First-principles data

HfZrSiGe in Pmn21, (1 0 0) slab, 5.7 Å film / PBE / electron work function 3.73 eV
InGaSSe in Cm / rev-vdW-DF2 / formation energy from the elements -0.57 eV atom⁻¹
NbMoSe4 in P-6m2, neutral molybdenum-on-niobium antisite, 24-atom cell / GFN1-xTB (tight binding) (remark: doubtful: it relaxed to a cell whose proportions differ from the given one's by over 8%) / DOS within ~0.4 eV of EF 0.525 states/eV per atom
In3P2As in P3m1 / HSE06@PBE / theoretical Eg^dir 0.824 eV
MgCdSe2 in P3m1, (11-20) slab, 10.7 Å film / LDA / ionization energy 6.17 eV
AlAs, film with its surfaces parallel to the (110) planes, about 14 Å thick, with Sb for the outermost As / HSE06@PBE / theoretical Eg^dir 1.565 eV
Te6O11Br2 in Cmcm, sulfur atom occupying a bromine lattice site, 1 in 4 / PBE+D3(BJ) / theoretical width of the largest electronic gap close to EF 1.891 eV / theoretical energy separation between the highest filled and lowest empty states 0.419 eV
ZnGeN2 in P21/c, (0 1 0) slab, 6.4 Å film / LDA / electron affinity (EA) 4.52 eV
CoNiSi2, (010) film, about 12 Å thick (on the ordered crystal's own axes), with Ru for the outermost Co / PW91 / DOS within ~0.2 eV of EF 0.367 states/eV per atom
Zr2CS MAX phase, neutral zirconium-on-carbon antisite, 32-atom cell, from the pure elements / r²SCAN / formation energy 9.94 eV
VGaO3 in R-3 / vdW-DF2 (remark: doubtful) / DOS within ~0.4 eV of EF 0.394 states/eV per atom / spin polarization around the Fermi energy 99.57 %
WMoO6 in Pm, two-dimensional crystal, 1 layer / HSE06@PBE (remark: doubtful) / ionization energy 9.26 eV
Ti2GaAl in Pmmm, cadmium atom occupying an aluminum lattice site, 12.5% Cd / PBEsol / DOS within ~0.4 eV of EF 0.829 states/eV per atom
Si2Ge5C in P-42m / PBEsol / formation energy from the elements 0.30 eV atom⁻¹
Mo3TlTe3 in P63/m, neutral tellurium-on-thallium antisite, 28-atom cell, from the pure elements / PBEsol / formation energy 1.59 eV
C11b MoSi2 / PBEsol / DOS within ~0.4 eV of EF 0.118 states/eV per atom / free-carrier plasma energy averaged over all directions 2.406 eV / unscreened plasma energy in the basal plane 2.217 eV / intraband plasma energy for polarisation parallel to the c axis 2.745 eV / orientationally averaged ρλ figure of merit 51.91 10⁻¹⁶ Ω m² / ab-plane ρ × λ 58.70 10⁻¹⁶ Ω m²
CsGaS2-mC16, (0 0 1) slab, 11.0 Å film / PBEsol (remark: doubtful: it includes the strain energy of another functional's geometry) / surface energy 0.45 J m-2
CaZn2P2 in P-3m1, (11-20) slab, 6.0 Å film / PBEsol / ionization energy 4.29 eV [observed: CaZn2P2 (P-3m1): ionisation energy 5 eV (powder, photoelectron yield spectroscopy)]
MoPBr in P63mc, two-dimensional crystal, 1 layer / PBE+D3(BJ) (remark: doubtful) / electron affinity (EA) 5.77 eV
NbWS3Se in P3m1 / LDA (remark: doubtful: it includes the strain energy of another functional's geometry) / formation energy from the elements -1.14 eV atom⁻¹
half-Heusler HfPdSn, neutral palladium vacancy defect, 24-atom cell, from the pure elements / PET-OMat-S (machine-learned potential) / formation energy 2.78 eV
Al3GaO6 in R3, Ti substituting for Ga, 1 in 4 / PBE / net μ_spin per cell 1 μB / highest spin magnetic moment among all atomic sites 0.779 μB
Fe2P-type Pt2Ge in P-62m / PBE / DOS within ~0.2 eV of EF 0.223 states/eV per atom
In4GaSb5 in R3m, (11-20) slab, 9.1 Å film / PBEsol / electron affinity (EA) 3.92 eV
CuCrO2 in C2/m / PW91 / highest spin magnetic moment among all atomic sites 2.589 μB [observed: CuCrO2 (R-3m): ordered moment 2.8 μB (single crystal, for Cr, 5 K, neutron diffraction)]
Mg2BeCd2Te5 in Cm, arsenic atom occupying a tellurium lattice site (site 3 of 5), 1 in 15 / LAK (remark: doubtful: it includes the strain energy of another functional's geometry) / ΔE_sub 1.84 eV
rutile MnF2 in P42/mnm, gallium atom occupying a manganese lattice site, 1 in 8 / r²SCAN / a 4.880 Å / lattice constant c 3.295 Å / average of the 6 shortest interatomic distances from the doping site 2.137 Å / volumetric strain based on volume per atom 0.582 %
In3PAsSb in Cm, neutral indium vacancy defect (next to 2 As, 1 P and 1 Sb), 36-atom cell, from the pure elements / PET-OMat-S (machine-learned potential) / formation energy 2.83 eV
HAl5O8 in P63mc, Ge substituting for Al (site 1 of 3), 1 in 10 / r²SCAN / a 5.630 Å / lattice constant c 8.879 Å / average of the 6 shortest interatomic distances from the doping site 2.053 Å / volumetric strain based on volume per atom 3.477 %
PtAl, film with its surfaces parallel to the (110) planes, about 13 Å thick, with Ge for the outermost Al / PBEsol / mean distance to the closest neighbouring atom 2.602 Å / thickness excluding van der Waals radii 11.34 Å / distance from a substituent to the closest unsubstituted atom of the slab 2.681 Å
karelianite (V2O3), (0001) slab, 7.1 Å film / PBEsol (remark: doubtful) / DOS within ~0.2 eV of EF 0.572 states/eV per atom / spin polarization around the Fermi energy 5.75 % / highest spin magnetic moment among all atomic sites 1.240 μB
TaVO4 in Cmmm, (0 1 0) slab, 6.7 Å film / PBE / surface energy 0.39 J m-2